Calculated properties

Experimentally, Ag (Fm-3m) has a = 4.086 Å (fcc). hybrid DFT (HSE06) gives Ag (Fm-3m) a lattice constant a of 4.140 Å.

In the lab, WC (P-6m2) shows a = 2.9, c = 2.828 Å (WC type). DFT-PBEsol predicts that hexagonal tungsten carbide has a lattice constant a of 2.899 Å and a lattice constant c of 2.827 Å.